DFT results

W2CuPt [Pmm2]; EAM (force field); mean atomic volume: 16 Å³/atom
C54 titanium disilicide, 3 GPa; PBEsol; mean atomic volume: 14 Å³/atom; vs expt.: TiSi2 (Fddd) at ambient pressure: volume 14.14 Å³/atom (diffraction)
Ge9Si7 [Cm]; r2SCAN; mean distance between the germanium site and the 4 closest atoms: 2.418 Å
SnGe2 [P-6m2], -1% biaxial strain in the (0001) plane; GFN1-xTB (tight binding); elastic strain energy: 1.422 meV atom⁻¹; half-trace of the in-plane stress tensor (compression negative): -0.709 GPa
hexagonal GaPN2 [P-62m]; LDA; D(E) averaged from about 0.4 eV below to about 0.4 eV above EF: 0.272 states/eV per atom
hexagonal MgCd2Te3 [P6_3mc]; PBE; unit-cell parameter a: 4.655 Å; cell length c: 22.82 Å; density ρ: 4.901 g/cm3; mean nearest-neighbour distance: 2.844 Å
rhombohedral TiYSc2O6 [R32]; PBE; unit-cell parameter a: 5.574 Å; cell length c: 13.91 Å; density ρ: 4.293 g/cm3; mean nearest-neighbour distance: 2.017 Å
Mg3S2Se [R3]; r2SCAN; electron effective mass m*: 0.26 mₑ
Co2RuSi6 [P-3m1]; PBE; D(E) averaged from about 0.2 eV below to about 0.2 eV above EF: 0.370 states/eV per atom
monoclinic Ga3AlO6 [Cm], 9 GPa; SevenNet-l3i5 (machine-learned potential); mean atomic volume: 10 Å³/atom
trigonal ScInGaN3 [P3m1], (10-10) biaxial strain, ε = -1.6%; PBE; calculated minimum direct energy gap: 1.578 eV
monoclinic HfTiRu2O8 [P2/m]; PBEsol; mean atomic volume: 11 Å³/atom
cubic BaSrZr2O6 [Fm-3m]; PBEsol; electron effective mass m*: 0.48 mₑ
orthorhombic AgTlTe [Pnma]; PET-MAD-S 1.6 (machine-learned potential); formation energy from the elements: -0.3 eV atom⁻¹; vs expt.: formation enthalpy -62.8 kJ/mol (298 K, EMF)
MnGa2O4 [Fd-3m]; LAK (remark: doubtful: it includes the strain energy of another functional's geometry); formation energy from the elements: -2.2 eV atom⁻¹
anatase-type zirconia; SevenNet-0 (machine-learned potential); mean atomic volume: 15 Å³/atom; vs expt.: ZrO2 (P21/c): volume 11.88 Å³/atom (diffraction)
monoclinic MgInGaSnN4 [Pm]; PBEsol; formation energy from the elements: -0.3 eV atom⁻¹
trigonal In2Ga2S2TeSe [P3m1]; PBE+D3(BJ); density ρ: 4.995 g/cm3; mean nearest-neighbour distance: 2.566 Å
cubic WTaFe2 [Fm-3m]; SevenNet-l3i5 (machine-learned potential); formation energy from the elements: -0.2 eV atom⁻¹
monoclinic Pt3IrSi4 [Pm], (001) biaxial strain, ε = +1.5%; MACE-MPA-0 (machine-learned potential); elastic strain energy: 5.796 meV atom⁻¹; half-trace of the in-plane stress tensor (compression negative): 3.986 GPa
monoclinic ZrTi3Si3Ge [Pm]; r2SCAN; unit-cell parameter a: 5.108 Å; unit cell dimension b: 3.699 Å; cell length c: 6.700 Å; density ρ: 5.138 g/cm3; mean nearest-neighbour distance: 2.534 Å; lattice angle β of the conventional cell: 90.58 °
trigonal HfSiC2 [P3m1]; r2SCAN; calculated minimum direct energy gap: 1.084 eV
corundum (alumina); PET-MAD-S 1.6 (machine-learned potential); mean atomic volume: 9 Å³/atom; vs expt.: volume 8.50 Å³/atom (diffraction)
cubic NiAu4 [Im-3m]; PBEsol (remark: without LO-TO splitting); highest-frequency Γ mode without LO–TO splitting: 289 1/cm